Simulation summary

Q: What does PET-OMat-S (machine-learned potential) give for tetragonal Zr$_{2}$Ni (I4/mcm) (-1.2% biaxial strain parallel to (001))?
A: The volume is 18.3 Å³ per atom.
In the lab, unstrained Zr2Ni (I4/mcm) shows a volume of 18.47 Å³/atom (diffraction).

Task: estimate the PET-OMat-S (machine-learned potential) result for orthorhombic FeCoB$_{2}$ (Pmn2$_{1}$).
Answer: formation energy -0.36 eV per atom

Q: What does Stillinger-Weber (force field) give for trigonal Zn$_{3}$S$_{2}$Se (P3m1) (+4.5% biaxial strain parallel to (0001))?
A: The volume is 21.8 Å³ per atom.

Q: What does MACE-MPA-0 (machine-learned potential) give for zinc-blende GaAs ([110] axis strained uniaxially by +3%)?
A: The lowest optical phonon at the zone centre (negative if imaginary) is 239.8 cm⁻¹.